Simulation summary

DFT-PBE run on ordered LiCa₂Hg₀.₅Cd₀.₅ (No. 166) finished: mean density of states in a window of roughly ±0.2 eV centred on EF = 0.862 states/eV per atom, Voigt–Reuss–Hill shear modulus = 15.01 GPa, VRH Young's modulus = 38.71 GPa, C11 = 53.90 GPa, C12 = 20.54 GPa, C13 = 16.49 GPa
DFT-r2SCAN run on HfZrTi2Si4 (Pm) finished: mean density of states in a window of roughly ±0.2 eV centred on EF = 0.252 states/eV per atom
DFT (LDA) run on Cd2AgIn (F-43m) finished: mean density of states in a window of roughly ±0.2 eV centred on EF = 0.370 states/eV per atom, ⟨vF⟩ = 12.76 10⁵ m/s
DFT-PBEsol run on Rb₄PBr (No. 187) (remark: doubtful) finished: mean density of states in a window of roughly ±0.2 eV centred on EF = 0.051 states/eV per atom
DFT-PBE run on ordered Si₀.₅Sn₀.₅ (No. 160), under uniaxial strain of -1.5% in the [11-20] direction finished: mean density of states in a window of roughly ±0.2 eV centred on EF = 0.111 states/eV per atom, E_strained − E_unstrained = 1.224 meV/atom, axial stress under uniaxial loading (tensile positive) = -1.046 GPa
AM05 run on Pt₂PdNiSi₄ (No. 6), -1.5% equibiaxial strain in (010), other strain components zero finished: mean density of states in a window of roughly ±0.2 eV centred on EF = 0.245 states/eV per atom
DFT-PBEsol run on CoCu3Al3 (R3m), +2.4% biaxial strain in the (0001) plane, other dimensions held finished: mean density of states in a window of roughly ±0.2 eV centred on EF = 0.500 states/eV per atom, degree of spin polarisation around EF = -16.08 %, largest local spin magnetic moment μ_spin = 0.624 μB, E_strained − E_unstrained = 12.62 meV/atom, mean in-plane stress σ∥ (positive = tensile) = 6.448 GPa
DFT-PBE run on rock-salt GaP (Fm-3m) finished: mean density of states in a window of roughly ±0.2 eV centred on EF = 0.550 states/eV per atom, ⟨vF⟩ = 7.972 10⁵ m/s, energy relative to zinc blende = 406.8 meV/atom
DFT-PBEsol run on CuIn2Sn2 (C2/c), -0.5% biaxial strain in the (100) plane finished: mean density of states in a window of roughly ±0.2 eV centred on EF = 0.393 states/eV per atom, mean in-plane stress σ∥ (positive = tensile) = -0.558 GPa
DFT-PBE run on RbKCu2 (Fm-3m), at 2 GPa finished: mean density of states in a window of roughly ±0.2 eV centred on EF = 0.105 states/eV per atom
DFT-PBE run on NaCeO₂ (No. 141) finished: mean density of states in a window of roughly ±0.2 eV centred on EF = 0.785 states/eV per atom, degree of spin polarisation around EF = 97.54 %, largest local spin magnetic moment μ_spin = 0.933 μB [observed: ordered moment = 0.57 μB (for Ce, 1.5 K, neutron powder diffraction)]
optB86b-vdW run on In₄C₂Ge (No. 160) finished: mean density of states in a window of roughly ±0.2 eV centred on EF = 0.316 states/eV per atom
DFT (LDA) run on SnMoSe4 (P-6m2) finished: mean density of states in a window of roughly ±0.2 eV centred on EF = 0.323 states/eV per atom
DFT (LDA) run on antiperovskite Cr₃GaN, under uniaxial strain of +3% in the [111] direction finished: mean density of states in a window of roughly ±0.2 eV centred on EF = 0.977 states/eV per atom, E_strained − E_unstrained = 7.324 meV/atom, axial stress under uniaxial loading (tensile positive) = 7.471 GPa
PW91 run on C40 VSi₂ (No. 181), under uniaxial strain of -2.4% in the [11-20] direction finished: mean density of states in a window of roughly ±0.2 eV centred on EF = 0.579 states/eV per atom
AM05 run on Sc₂YN₃ (No. 139), using the Sc₂InN₃ cell parameters finished: mean density of states in a window of roughly ±0.2 eV centred on EF = 0.034 states/eV per atom
DFT-PBE run on GeSb₂Se₄ (No. 166), -0.75% isotropic strain within the (0001) plane (remark: doubtful) finished: mean density of states in a window of roughly ±0.2 eV centred on EF = 0.357 states/eV per atom
DFT-r2SCAN run on Ta₃W₃N₄ (No. 99), under uniaxial strain of +0.5% in the [110] direction finished: mean density of states in a window of roughly ±0.2 eV centred on EF = 0.275 states/eV per atom, E_strained − E_unstrained = 0.531 meV/atom, axial stress under uniaxial loading (tensile positive) = 3.046 GPa
PBE+rVV10L run on Zr₄PtZn (No. 12) finished: mean density of states in a window of roughly ±0.2 eV centred on EF = 0.693 states/eV per atom
r2SCAN+SOC run on ScTaSb₂Cl₂ (No. 10), at 4 gigapascals finished: mean density of states in a window of roughly ±0.2 eV centred on EF = 0.441 states/eV per atom
DFT-PBEsol run on VSiC₂ (No. 156) finished: mean density of states in a window of roughly ±0.2 eV centred on EF = 0.417 states/eV per atom
optB86b-vdW run on MgFeO₂ (No. 166), under uniaxial strain of +3% in the [1-100] direction finished: mean density of states in a window of roughly ±0.2 eV centred on EF = 0.469 states/eV per atom, ⟨vF⟩ = 1.915 10⁵ m/s, degree of spin polarisation around EF = -100 %, largest local spin magnetic moment μ_spin = 3.551 μB
SCAN run on SnZrWSe6 (P3m1) finished: mean density of states in a window of roughly ±0.2 eV centred on EF = 0.214 states/eV per atom
rVV10 run on TaSbBr, sheet, on the lattice of TaAsBr finished: mean density of states in a window of roughly ±0.2 eV centred on EF = 1.265 states/eV per atom